Calculated properties

AM05 predicts that Cd4Zn2STe5 in P3m1, #156 has a volume of 31.0 Å3/atom.
mBEEF gives PbTi2SnO6 in Amm2, #38 (under biaxial strain of +1.2% in the (001) plane) a volume of 14.2 Å3/atom.
DFT-HSE06 gives ScLa2Y in I-4m2, #119 (remark: without LO-TO splitting) an ω_max(Γ) of 144 cm^-1.
DFT-PBEsol gives TiAgIn in F-43m a maximum zone-centre phonon frequency ω_max of the modelled cell of 223.3 cm^-1.
DFT-HSE06 gives Cd4SbAsCl2 in I-4, #82 a lowest ω_opt(Γ) (< 0 if imaginary) of 20.13 cm^-1.
DFT-PBEsol predicts that LiCaTeI in R3m has a conduction-band effective mass of 0.32 m_0.
DFT-HSE06 predicts that MoAl in Cmcm has a volume of 15.0 Å3/atom.
DFT-PBEsol gives Sb3AlNAs3 in Cm, #8 (under biaxial strain of -3% in the (001) plane) a strain energy per atom of 10.45 meV/atom and a mean in-plane stress (negative in compression) of -2.458 GPa.
DFT-PBEsol gives MoAu4 in R-3m (remark: without LO-TO splitting) an ω_max(Γ) of 201 cm^-1.
DFT-PBEsol predicts that wurtzite cadmium selenide in P63mc, #186 (under biaxial strain of -0.5% in the (0001) plane) has a lowest ω_opt(Γ) (< 0 if imaginary) of 32.58 cm^-1, an average lattice thermal conductivity at 300 K of 7.479 W/m·K, an in-plane (⊥ c) lattice thermal conductivity at 300 K of 7.074 W/m·K, a κL along the c axis at 300 K of 8.289 W/m·K and a mean phonon thermal conductivity κph at 300 K, excluding phonon-isotope scattering of 7.675 W/m·K. In the lab, unstrained CdSe (hexagonal, point group 6mm, P63mc) shows a thermal conductivity of 6.2 W/(m K) (single crystal, in the basal plane, 293 K) and a thermal conductivity of 6.9 W/(m K) (single crystal, along c, 293 K). In the lab, unstrained CdSe (wurtzite, P63mc) shows a thermal conductivity of 6.2 W/(m K) (single crystal).
PET-OMat-S (machine-learned potential) gives MgScSe2 in P4/mmm, #123 an elastic modulus C44 of 21.28 GPa, a Poisson's ratio (Hill) of 0.291, a polycrystalline longitudinal sound velocity of 5.041 km s⁻¹, an aggregate shear-wave velocity VS of 2.738 km s⁻¹ and a Debye temperature ΘD from the average sound velocity of 330.3 K.
rev-vdW-DF2 predicts that Zr4GeSi in I422, #97 has a volume of 19.6 Å3/atom.
DFT-HSE06 gives ScRhCuAl in F-43m, #216 a formation enthalpy of -0.80 eV per atom.
SevenNet-0+D3(BJ) (machine-learned potential) gives Li2SnO3 in Cmmm a formation enthalpy of -2.02 eV per atom.
DFT-HSE06 gives Cu2AgAl3O6 in C2/m a calculated E_gap of 3.24 eV.
DFT-PBEsol gives AuCu3 in Pmm2, #25 a volume of 12.9 Å3/atom. Experimentally, AuCu3 (Pm-3m) has a volume of 13.08 Å³/atom (diffraction).
DFT-PBEsol gives Cd4SSeTe2 in I-42m, #121 a lowest ω_opt(Γ) (< 0 if imaginary) of 38.74 cm^-1, an average lattice thermal conductivity at 300 K of 4.011 W/m·K, an in-plane (⊥ c) lattice thermal conductivity at 300 K of 4.257 W/m·K, a κL along the c axis at 300 K of 3.520 W/m·K and a mean phonon thermal conductivity κph at 300 K, excluding phonon-isotope scattering of 4.059 W/m·K.
DFT (LDA) gives Cs2YbCl4 in I4/mmm, #139 a lowest ω_opt(Γ) (< 0 if imaginary) of 41.72 cm^-1.
B3LYP predicts that NaLa2InTe4 in P2/m (remark: without LO-TO splitting) has an ω_max(Γ) of 141 cm^-1.
DFT-r2SCAN predicts that MnIr3 in P4/mmm, #123 (remark: not the ground state) has a calculated E_gap of 0.00 eV.
r2SCAN+SOC predicts that yttrium diboride (YB2) in Cmcm, #63 has a calculated E_gap of 0.00 eV. In experiments on YB2 (P6/mmm), the band gap is 0 eV (metallic, no gap).
LDA+U+SOC predicts that Ni2Ge3O8 in C2/m, #12 has a magnetic moment of 0.31 μB per atom.
DFT-HSE06 gives TiIn3 in I4/mmm, #139 a calculated E_gap of 0.00 eV.
DFT-HSE06 predicts that Zr3V3N4 in R32 has a density of states N(E) averaged over approximately EF ± 0.2 eV of 0.460 states/eV per atom.
DFT-PBEsol predicts that Mg2SiGeO6 in C2/m, #12 has a conduction-band effective mass of 0.35 m_0.
DFT-HSE06 predicts that CoNi5 in Cmmm has a formation enthalpy of -0.13 eV per atom.
r2SCAN+D3(BJ) predicts that Be3HgS2Se2 in Fmm2, #42 has a volume of 18.0 Å3/atom.
PET-OMat-S (machine-learned potential) predicts that Sc2TiGeN in P4/mmm has a K0 of 121 GPa.
DFT-HSE06 gives BaSr2CaSe4 in P2/m, #10 (ε_[100] = -3%, uniaxial) (remark: without LO-TO splitting) an ω_max(Γ) of 189 cm^-1.
DFT-PBEsol predicts that Gd3ScC in Pm-3m, #221 has a D_calc of 7.134 g cm⁻³, an avg. NN distance rNN of 2.693 angstrom, a lattice parameter a of 4.974 angstrom and a C-site bond length averaged over the 6 nearest neighbours of 2.487 angstrom.
vdW-DF2 predicts that BaSrO8 in C2, #5 has a volume of 14.3 Å3/atom.
DFT-r2SCAN gives KRhSe2 in R-3m, #166 a hole effective mass (harmonic mean over directions) of 1.242 m_0.